NiPtFe2 [Pmmm, orthorhombic], (010)-plane biaxial strain: +1.6%, cell clamped out of plane by GGA-PBEsol => mean nearest-neighbor separation 2.513 Å, shortest Pt–neighbor distance in the first coordination shell 2.615 Å, maximum first-shell Pt–neighbour separation r_max 2.651 Å
Zn3CdSeSTe2 [Cm, monoclinic] by PET-OMat-S (machine-learned potential) => volume per atom 27 Å³ per atom
SnSi2Ge3 [Imm2, orthorhombic], +1% uniaxial deformation along [001], cell otherwise fixed by GFN1-xTB (tight binding) (remark: without LO-TO splitting) => highest optical phonon frequency at Γ 344 1/cm
Sn2BaCaO6 [P4/mmm, tetragonal] by MACE-MPA-0 (machine-learned potential) (remark: without LO-TO splitting) => highest optical phonon frequency at Γ 746 1/cm
Al3B3N4P2 [Amm2, orthorhombic] by r2SCAN+D3(BJ) (remark: doubtful: it includes the strain energy of another functional's geometry) => formation energy from the elements -0.4 eV/atom
Ti3WHfC5 [R3m, rhombohedral], uniaxial [0001] strain of +3% by GGA-PBE => N(E) within ~0.2 eV of EF 0.207 states/eV per atom
A15 PtMo3, uniaxial [111] strain of -1.6% by EAM (force field) => volume per atom 16 Å³ per atom; vs experiment: unstrained PtMo3 (Pm-3n): volume 15.50 Å³/atom (diffraction)
NbTi2N3 [I4/mmm, tetragonal], (001)-plane biaxial strain: +2.4%, cell clamped out of plane by GGA-PBE => calculated band-gap energy 0.0 eV
PbCdIrFe [P4mm, tetragonal] by GGA-PBEsol => magnetic moment 0.6 μB/atom
ZrNiSn [F-43m], on the lattice of ZrPtSn by HSE => calculated Eg^dir 1.228 eV, largest local magnetic moment (spin contribution) 0.000 μB; vs experiment: unstrained ZrNiSn (half-Heusler, F-43m): smallest direct gap 1.0 eV (single crystal, optical reflectivity with Kramers-Kronig analysis)
ReNbS2Se2 [P3m1, trigonal] by rev-vdW-DF2 => volume per atom 20 Å³ per atom
PbCdO2 [P4mm, tetragonal] by GGA-PBE (remark: doubtful) => hole conductivity effective mass (directional harmonic mean) 0.682 m₀